Computed values

| formula | space group | theory | remark | incompressibility [GPa] | measured |
|---|---|---|---|---|---|
| tetragonal Na2TaNbO6 | #123 | SevenNet-l3i5 (machine-learned potential) | - | 187 | - |
| tetragonal Pd3Fe | #139 | MACE-MPA-0 (machine-learned potential) | - | 170 | Pd3Fe (atomically ordered cubic (Cu3Au type), Pm-3m): bulk modulus = 183 GPa (high-pressure powder neutron diffraction) |
| Cu | - | WC | doubtful | 181 | bulk modulus = 137 GPa (300 K) |
| rhombohedral Ti2PtNiSn2 | #160 | MACE-MPA-0 (machine-learned potential) | - | 130 | - |
| orthorhombic Pd3Au3Sn2 | #25 | SevenNet-l3i5 (machine-learned potential) | - | 114 | - |
| tetragonal Y2Co2AlAs | #99 | PET-OMat-S (machine-learned potential) | - | 68 | - |
| orthorhombic MgHf2Nb | #25 | PET-OMAD-S (machine-learned potential) | - | 93 | - |
| RuFe3Si4 | R3 | DFT (PBEsol) | - | 235 | - |
| tetragonal HfZn2Ga | #123 | PET-OMat-S (machine-learned potential) | - | 102 | - |
| orthorhombic SnGeSeTe | #25 | DFT (PBEsol) | - | 43 | - |
| simple cubic Ge | - | WC | - | 73 | Ge (diamond, Fd-3m): bulk modulus = 77.2 GPa (298 K) |
| MnSiO4 | Cmmm | PET-OMat-S (machine-learned potential) | not the ground state | 237 | - |
| hexagonal CoSi | #194 | DFT (PBEsol) | - | 199 | CoSi (P213): bulk modulus = 207 GPa |
| Cu3Au-type TiZn3 | - | optB88-vdW | - | 101 | - |
| B2 AlPd | #221 | SCAN | - | 178 | - |
| trigonal InGaAs2 | #156 | PET-OMAD-S (machine-learned potential) | - | 58 | - |
| cubic CoPt | #221 | EAM (force field) | doubtful: the cell is unstable against strain in DFT | 233 | - |
| SnGe2SiO8 | P2/m | MACE-MPA-0 (machine-learned potential) | - | 212 | - |
| WCrO6 | P4/mbm | PET-OMAD-S (machine-learned potential) | - | 168 | - |
| rhombohedral Al5P2As3 | #160 | PBE+D3 | - | 76 | - |
| trigonal HfSiC2 | #156 | DFT (PBE) | - | 164 | - |
| cubic NiB | #221 | PET-OMat-S (machine-learned potential) | - | 277 | - |
| trigonal Rb2TiF6 | #164 | PET-MAD-S 1.6 (machine-learned potential) | - | 31 | - |
| monoclinic SnSi3O8 | #10 | r2SCAN meta-GGA | - | 282 | - |